crednerite CuMnO$_2$ was studied in HSE06, where its calculated minimum vertical gap between the valence and conduction bands equals 2.48 eV. Within r2SCAN, Al1 Nb1 O4 [Pbcn] is found to have a calculated minimum vertical gap between the valence and conduction bands of 3.31 eV. Within HSE06, Pb2 Rb2 Te3 [I2$_1$3] is found to have a calculated minimum vertical gap between the valence and conduction bands of 1.91 eV. As measured, MnI2 (P-3m1) has a band gap of 4.4 eV (film, 1 layer, scanning tunnelling microscopy and spectroscopy). MnI2 [P-3m1] was studied in HSE06, where its calculated minimum vertical gap between the valence and conduction bands equals 3.72 eV. Within HSE06, C2 Mg1 O6 Sr1 [R$\bar{3}$c] is found to have a calculated minimum vertical gap between the valence and conduction bands of 7.23 eV. VS2I2 [P-1] was studied in HSE06, where its calculated minimum vertical gap between the valence and conduction bands equals 1.97 eV. Hf3 O8 Sn1 [P$\bar{1}$] was studied in HSEsol, where its calculated minimum vertical gap between the valence and conduction bands equals 5.09 eV, its calculated band gap with SOC equals 5.07 eV, its crystal density equals 9.53 g/cm3 and its decomposition energy ΔE$_d$ (compound minus competing phases) equals 43 meV per atom. Within HSE06, Ag5 O4 Si1 [Pnnm] is found to have a calculated minimum vertical gap between the valence and conduction bands of 1.89 eV, a calculated band gap with SOC of 1.63 eV, a crystal density of 7.25 g/cm3 and a decomposition energy ΔE$_d$ (compound minus competing phases) of 25 meV per atom. O5 Sc2 Ti1 [Pnma] was studied in HSE06, where its calculated minimum vertical gap between the valence and conduction bands equals 5.20 eV. Ir1 Se1 Sn1 [P2$_1$/c] was studied in HSE06, where its calculated minimum vertical gap between the valence and conduction bands equals 1.27 eV and its calculated band gap with SOC equals 0.74 eV. Cl6 Pt1 Te2 [P$\bar{1}$] was studied in HSE06, where its calculated minimum vertical gap between the valence and conduction bands equals 2.98 eV. In experiments on Cl6 Cs4 Pb1 (R-3c), the optical gap is 4.37 eV (optical absorption). Cl6 Cs4 Pb1 [R$\bar{3}$c] was studied in HSE06, where its calculated minimum vertical gap between the valence and conduction bands equals 5.20 eV and its calculated band gap with SOC equals 4.47 eV.